Computed values

MACE-MPA-0 (machine-learned potential) run on Co3ZnSi5 (space group P3m1), neutral Co-on-Zn antisite, 36-atom cell, from the pure elements finished: defect formation energy = 0.0 eV
HSE06 run on Pb3ZrHfTiO9 (space group Pm) (remark: doubtful: the k-points may have missed a band edge, or a crossing of bands) finished: calculated E_gap = 3.8 eV
PBE run on rock-salt yttrium mononitride (space group Fm-3m) finished: calculated E_gap = 0.2 eV [lab value: band gap = 1.5 eV]
r2SCAN run on TiMo3C2N2(11-20) surface (space group P-3m1), 4.3 Å slab finished: workfunction = 3.9 eV
vdW-DF-C09 run on In2GaN3 (space group Pm), Ga_i^{0}, 24-atom supercell, elemental reference states (remark: doubtful: it includes the strain energy of another functional's geometry) finished: defect formation energy = 5.5 eV
SevenNet-0+D3(BJ) (machine-learned potential) run on willemite-II Si3N4 (space group I-43d), neutral N interstitial, 28-atom cell, N-rich finished: defect formation energy = 4.4 eV
PET-OMat-S (machine-learned potential) run on Hf2ZrTi5N4 (space group Amm2) finished: bulk modulus B_0 = 189 GPa
PBEsol run on CaNiH3 (space group Pm-3m), Pb_Ca, 1-in-8 replacement (remark: doubtful) finished: ΔE_sub = 3.2 eV
PBEsol run on CaCoNiAs2(100) surface (space group I-4m2), 6.0 Å slab finished: mean nearest-neighbour distance = 2.395 Å, film thickness (nucleus to nucleus) = 4.418 Å, shortest nearest-neighbor distance = 2.210 Å
PBEsol run on α-quartz SiO2 (space group P3221), (0001) surface, 9.2 Å film finished: electron affinity (EA) = 5.0 eV [lab value: SiO2 (amorphous): electron affinity = 0.9 eV (298 K)]
PBEsol run on 211 MAX phase vanadium aluminium carbide, Ga_Al, 1-in-8 replacement finished: ΔE_sub = -0.1 eV
HSEsol run on InGaAsSb(11-20) surface (space group R3m), 8.8 Å slab finished: electron affinity (EA) = 3.8 eV
r2SCAN run on SrCaZn4P4 (space group C2/m) finished: hole effective mass m_h* harmonically averaged over directions = 0.239 m0, enthalpy of mixing ΔH_mix from the P-3m1 end members CaZn2P2 and SrZn2P2 = 5.942 meV atom⁻¹
HSE06@PBE run on Zr2N2S (space group P63/mmc) finished: calculated E_gap = 1.6 eV [lab value: Zr2N2S (P63/mmc): optical gap = 2.9 eV (film, nanostructure, 99 nm, ellipsometry)]
PBE run on BaSrTiVO6 (space group Pmmm) finished: mean separation ⟨d⟩ between barium and its 12 closest neighbors = 2.806 Å
LDA run on zincblende magnesium telluride, Li_i^{0}, simulation box of 32 atoms finished: maximum host-atom displacement = 0.085 Å